{"formula": "wurtzite CdTe", "case": "-2% equibiaxial strain in (0001)", "experiment": "unstrained CdTe (F-43m): static permittivity 10.6 (297 K, from infrared measurement)", "xc": "DFT (PBE)", "remark": "doubtful", "εs": 12.0}
{"formula": "MgZnO2", "sg": "R3m", "case": "-2.25% biaxial strain in the (10-10) plane", "xc": "DFT (PBE)", "remark": "doubtful", "hole effective mass (harmonic mean over directions) [mₑ]": 0.759}
{"formula": "In3GaPSb3", "sg": "Pmm2", "case": "+2.25% equibiaxial strain in (001)", "xc": "r2SCAN+D3(BJ)-ATM", "atomic volume [Å³/atom]": 31.3}
{"formula": "Re3P", "sg": "I-42m", "xc": "DFT (r2SCAN)", "N(E) within ~0.4 eV of EF [states/eV per atom]": 0.566}
{"formula": "Zr2VN3", "sg": "P-3m1", "xc": "MS2", "remark": "doubtful: it includes the strain energy of another functional's geometry", "ΔHf [eV/atom]": -1.55}
{"formula": "TiTaGeSi3", "sg": "C2", "case": "-2.4% equibiaxial strain in (100)", "xc": "DFT (PBE)", "N(E) within ~0.2 eV of EF [states/eV per atom]": 0.263, "strain-induced change in total energy [meV atom⁻¹]": 20.42, "⟨σ∥⟩ (tension positive) [GPa]": -9.471}
{"formula": "ZnGeCSe", "sg": "I212121", "case": "at 20 GPa", "xc": "WC", "atomic volume [Å³/atom]": 14.6}
{"formula": "YScInN3", "sg": "I4mm", "case": "-2% biaxial strain in the (100) plane", "xc": "SCAN", "atomic volume [Å³/atom]": 12.6}
{"formula": "fluorite-type PtGa2", "sg": "Fm-3m", "xc": "DFT (PBE)", "ΔHf [eV/atom]": -0.59}
{"formula": "GeBiSbTe4", "case": "ultrathin sheet", "xc": "PET-OMat-S (machine-learned potential)", "lowest zone-centre optic mode frequency (negative when imaginary) [cm-1]": 14.86}
{"formula": "TaNbO5", "sg": "Pmn2_1", "xc": "DFT (PBE)", "maximum distance from O to its first-shell neighbors [Å]": 2.250}
{"formula": "FeNi", "sg": "Pm-3m", "experiment": "FeNi (alloy, Fm-3m): saturation moment per atom 1.64 μB (magnetic induction)", "xc": "DFT (PBE)", "net magnetic moment μ [μ_B/atom]": 1.74}
{"formula": "Mo2SSe2Te", "sg": "P3m1", "xc": "MACE-MPA-0+D3(BJ) (machine-learned potential)", "lowest zone-centre optic mode frequency (negative when imaginary) [cm-1]": 18.54}
{"formula": "CuAuSn8", "sg": "C222", "xc": "LAK", "remark": "doubtful", "N(E) within ~0.2 eV of EF [states/eV per atom]": 0.456}
{"formula": "Nb3Ta3Al2", "sg": "R32", "xc": "DFT (PBEsol)", "theoretical density [g/cc]": 10.66, "average nearest-neighbor distance [Å]": 2.647, "average distance from the Ta site to its 14 nearest neighbors [Å]": 2.989}
{"formula": "columbite TiO2", "case": "ε_[001] = +1%, uniaxial", "xc": "DFT (PBEsol)", "maximum distance from Ti to its first-shell neighbors [Å]": 2.080, "average lateral strain [%]": -0.324}